DFT-r2SCAN predicts that tetragonal CoCaN [#131] has a net magnetization of 0.00 μB per atom.
r2SCAN+rVV10 predicts that trigonal MnLiGeF7 [#143] has a formation energy of -2.88 eV per atom.
a learned potential, on a structure that the potential relaxed and DFT didn't predicts that Na2B2Te3O13 [P1] has an equilibrium volume V_0 from ML force field relaxation only (no DFT relaxation) of 10.19 Å^3/atom, a MLIP formation energy (MLIP-relaxed structure, no DFT relaxation) of -1.606 eV per atom and a MLIP energy above competing phases (MLIP-relaxed structure, no DFT relaxation) of 62 meV atom⁻¹.
r2SCAN+U+rVV10 gives monoclinic PdNiCl4 [#11] a formation energy of -0.80 eV per atom.
r2SCAN+rVV10 gives SrCaSnS4 [Ama2] a crystal density of 3.44 g/cm^3, an E_compound − E_competing phases of 57 meV atom⁻¹ and a cohesion energy of 4.46 eV per atom.
DFT-r2SCAN gives triclinic CuAgGdI5 [#2] a formation energy of -0.92 eV per atom.
DFT-r2SCAN gives hexagonal LiNaTe [#194] a mean atomic volume of 24.9 Å^3/atom. When LiNaTe (Pnma) is measured, the volume is 25.07 Å³/atom (diffraction).
DFT (LDA) gives NaMnF4 [C2/m] (compare: structure) a DFT-LDA bandgap E_g of 1.17 eV.
r2SCAN+rVV10 predicts that tetragonal elemental bismuth (Bi) [#140] has a crystal density of 10.89 g/cm^3, an E_compound − E_competing phases of 114 meV atom⁻¹, a cohesion energy of 2.43 eV per atom and a density of states at the Fermi level of 0.52 per eV per atom. Experiment gives Bi (A7, R-3m) a density of 9.8 g/cm³ (293 K). Experiment gives Bi (R-3m) a cohesive energy of 209.6 kJ/mol (enthalpy of atomisation).
DFT-r2SCAN gives LiTiRuO4 [Imm2] a crystal density of 5.09 g/cm^3, an E_compound − E_competing phases of 49 meV atom⁻¹ and a cohesion energy of 5.68 eV per atom.
DFT-HSE06 predicts that BaFe2O4 [Cmc21] has a Heyd–Scuseria–Ernzerhof (HSE06) energy gap E_g of 4.65 eV.
DFT-r2SCAN predicts that tetragonal ZrOF [#123] has a formation energy of -3.43 eV per atom.
DFT-r2SCAN gives tetragonal Pd2Ir13Zr2Hf3 [#123] a crystal density of 18.44 g/cm^3, an E_compound − E_competing phases of 16 meV atom⁻¹, a cohesion energy of 7.38 eV per atom and a density of states at the Fermi level of 0.58 per eV per atom.
DFT-r2SCAN gives tetragonal AlNiCo2 [#123] a crystal density of 7.48 g/cm^3, an E_compound − E_competing phases of 93 meV atom⁻¹, a cohesion energy of 4.67 eV per atom and a density of states at the Fermi level of 0.70 per eV per atom.
r2SCAN+rVV10 gives Ag4I3Br [I4/mmm] a crystal density of 6.89 g/cm^3, an E_compound − E_competing phases of 12 meV atom⁻¹ and a cohesion energy of 2.61 eV per atom.
r2SCAN+rVV10 gives monoclinic ScYH4Cl2 [#6] a mean atomic volume of 13.1 Å^3/atom.